Calculated properties

| compound | space group | case | method | remark | result | observed |
|---|---|---|---|---|---|---|
| BaSrSi | F-43m | neutral V_Ba, pure-element reservoirs, 24-atom supercell | MACE-MPA-0 (machine-learned potential) | - | formation energy E_f 1.8 eV | - |
| trirutile-type NiTa2O6 | - | Ru_Ni, substituted fraction x = 1/4 | HSE06 hybrid DFT | doubtful | calculated largest energy gap near the Fermi level 2.173 eV | - |
| MnSnSb2O8 (010) | Cmmm | 6.8 Å slab | DFT-LDA | not the ground state | total magnetic moment per atom 0.4 μB per atom | - |
| Sr3Mn2O7 | I4/mmm | neutral V_O (site 3 of 3), 48-atom supercell | TPSSh | not the ground state | calculated highest occupied to lowest unoccupied eigenvalue gap 0.000 eV; net spin magnetization integrated over the cell 26 μB; highest spin magnetic moment among all atomic sites 3.190 μB | - |
| Mg3Ir2CuIn3 | P-62m | - | TM | doubtful | electronic density of states near the Fermi level (within about 0.2 eV) 0.440 states/eV per atom | - |
| MgY2Al | P4/mmm | Zn_Al, substituted fraction x = 1/8 | r2SCAN+SOC | doubtful: it includes the strain energy of another functional's geometry | substitutional energy 0.4 eV | - |
| YCu4As2 (001) | P42/mnm | 9.7 Å slab | PET-OMAD-S (machine-learned potential) | - | surface energy per unit area 1.2 J/m2 | - |
| LaBi2Sb2 | Cmcm | - | mBEEF | - | calculated energy gap 0.0 eV | - |
| BaSiF6 | Fm-3m | neutral Ba_i, 32-atom supercell | DFT-LDA | - | calculated largest energy gap near the Fermi level 6.278 eV; calculated highest occupied to lowest unoccupied eigenvalue gap 0.521 eV | - |
| TaNb6Ru7 | P-1 | W_Nb (8-fold site), substituted fraction x = 1/12 | HSE06 hybrid DFT | doubtful: the cell isn't fully relaxed | electronic density of states near the Fermi level (within about 0.4 eV) 0.286 states/eV per atom | - |
| BaPdSn | P213 | neutral Pd vacancy, 24-atom cell, from the pure elements | BLYP | doubtful: it includes the strain energy of another functional's geometry | formation energy E_f 0.8 eV | - |
| Zr2Ti3CrN6 | C2/m | - | PBEsol+DMFT | - | highest long-lived on-site d-electron moment in the paramagnetic (PM) phase 1.751 μB; max. instantaneous d moment 2.376 μB | - |
| Ti3ZnAl (010) | Cmcm | 10.3 Å slab | r2SCAN meta-GGA | - | surface energy per unit area 2.5 J/m2 | - |
| half-Heusler TiIrAs | F-43m | Sb substituting for As, 1 in 16 | rev-vdW-DF2 | - | calculated largest energy gap near the Fermi level 0.803 eV; calculated highest occupied to lowest unoccupied eigenvalue gap 0.803 eV | - |
| epsilon-FeSi-type NiSi (001) | - | 4.5 Å slab | DFT-LDA | - | calculated energy gap 0.0 eV | bulk NiSi (Pnma): band gap = 0 eV (a metal, no gap) |
| Sc2Ir3Sn2 | R3m | neutral Sc_Sn (7-fold site), pure-element reservoirs, 28-atom supercell | r2SCAN meta-GGA | - | formation energy E_f -0.7 eV | - |
| Co3PtNi2 | - | thin film exposing the (001) face, ~10 Å thick, outermost Co replaced by Fe | HSE06 hybrid DFT | doubtful: the run may have ended in a false, metastable or unconverged electronic or spin state | total magnetic moment per atom 1.6 μB per atom | - |
| PtCoNi2B4 | Pm | - | DFT-LDA | - | calculated energy gap 0.0 eV | - |
| Li3TaO4 | C2/m | (010) surface, 4.6 Å film | HISS+SOC | - | electron affinity (EA) 4.2 eV | - |
| H8N2IBr | P4mm | - | r2SCAN0 | doubtful: it includes the strain energy of another functional's geometry | excess enthalpy over a mechanical mixture of P4/nmm H4NI and P4/nmm H4NBr 3.842 meV atom⁻¹ | - |
| Ta2Nb3Te4 | Cm | - | DFT-LDA | - | electronic density of states near the Fermi level (within about 0.4 eV) 0.615 states/eV per atom | - |
| NbSe2 | P63/mmc | Lu substituting for Nb (site 2 of 2), 1 in 12 | HSE12 | - | electronic density of states near the Fermi level (within about 0.4 eV) 0.456 states/eV per atom | - |
| Mg2ZrO4 | Fd-3m | neutral Mg vacancy, 28-atom cell | DFT (PBEsol) | - | calculated largest energy gap near the Fermi level 4.125 eV; calculated highest occupied to lowest unoccupied eigenvalue gap 0.000 eV | - |
| PdPt3Si8 | C2/m | - | r2SCAN meta-GGA | - | mean interatomic distance between platinum and its 8 nearest neighbouring atoms 2.555 angstrom; mean interatomic distance between palladium and its 8 nearest neighbouring atoms 2.552 angstrom | - |
| InGa3P3As (11-20) | R3m | 5.9 Å slab | HISS | - | calculated energy gap 1.3 eV | - |
| NbSeTe | R3m | isolated sheet, 3 monolayers | DFT-LDA | - | cleaving energy 0.4 J/m2 | - |
| LaAg2Zn (11-20) | R-3m | 11.4 Å slab | r2SCAN+D4 | - | surface energy per unit area 1.1 J/m2 | - |
| MnNi5Sb | P4/mmm | - | DFT (PBEsol) | - | lattice parameter a 3.521 angstrom; c lattice constant 7.155 angstrom | - |
| Sc5Sb4Se | I4/m | - | PET-OMat-S (machine-learned potential) | - | average volume per atom 25 Å³/atom | - |
| KInTe2 | I4/mcm | neutral Te_i, 32-atom supercell | r2SCAN meta-GGA | - | max. displacement of host atoms 1.313 angstrom | - |
| La3Mn2N5 (010) | Immm | 5.6 Å slab | HSE12s | not the ground state | total magnetic moment per atom 0.7 μB per atom | - |
| InAlPAs | P2221 | - | PET-OMAD-S (machine-learned potential) | - | bulk modulus 66 GPa | - |